First-principles data

At the r²SCAN level, orthorhombic Sr<sub>2</sub>CuF<sub>6</sub> (No. 64) (remark: the magnetic order is undecided) shows a maximum on-site magnetic moment of 0.76 μ_B, a μ_0M_s of 0.10 T and an energy change from FM to the most stable non-FM ordering of 0.0 meV per magnetic atom. Measurements on As2O3 (P21/c) find a volume of 15.41 Å³/atom (diffraction). According to PBE, tetragonal diarsenic trioxide (As<sub>2</sub>O<sub>3</sub>) (No. 135) has a cell volume per atom of 13.8 Å3/atom.